Computed values

Within PET-MAD-S 1.6 (machine-learned potential), tetragonal CsRbGeBr₂Cl₂ (I4mm, no. 107) is found to have a highest zone-centre vibration of the computed cell of 201.6 cm⁻¹.
monoclinic KAgZn₃O₄ (Cm, no. 8) ((010)-plane biaxial strain: +1.6%) was studied in DFT (r2SCAN), where its energy relative to the unstrained cell equals 3.315 meV/atom and its mean in-plane stress, positive in tension equals 2.437 GPa.
beta-tin Ge (I41/amd) was studied in GFN1-xTB (tight binding), where its volume equals 19 Å³/atom. As measured, Ge (Fd-3m) has a volume of 22.64 Å³/atom (298 K, diffraction).
Within DFT (PBEsol), Cr3Si-type V₃As (remark: without LO-TO splitting) is found to have a highest zone-center phonon of 303 cm-1.
Within DFT (r2SCAN), orthorhombic V₃GaN (Cmcm, no. 63) is found to have a density of 6.686 g/cm³, a mean distance to the nearest neighbour of 2.103 Å, a lattice constant a of 2.965 Å, a lattice constant b of 10.14 Å, a lattice constant c of 7.818 Å and a mean distance from V to its 2 nearest neighbours of 1.989 Å.
Within DFT (PBEsol), cubic Sc₅AuS₈ (F4̄3m, no. 216) is found to have a hole mass (harmonic mean over directions) of 0.708 m_e, a shear modulus (Hill average) of 20.64 GPa, a Young's modulus (Hill average) of 57.18 GPa, an elastic constant C11 of 102.3 GPa and an elastic constant C12 of 73.23 GPa.
hexagonal boron monoselenide (P6₃/mmc, no. 194) was studied in r2SCAN+rVV10, where its volume equals 13 Å³/atom.
Within DFT (PBEsol), Ag2CuIn (Imm2) is found to have a formation energy of 0.0 eV/atom.